Within TM, Ti3Pt in Pm-3n is found to have a theoretical band-gap energy of 0.0 eV. When Ti3Pt (Pm-3n) is measured, the band gap is 0 eV (a metal, no gap). monoclinic AsSb5 in Cm (-2.4% (001) biaxial strain) was studied in MS-B86bl, where its theoretical band-gap energy equals 0.0 eV.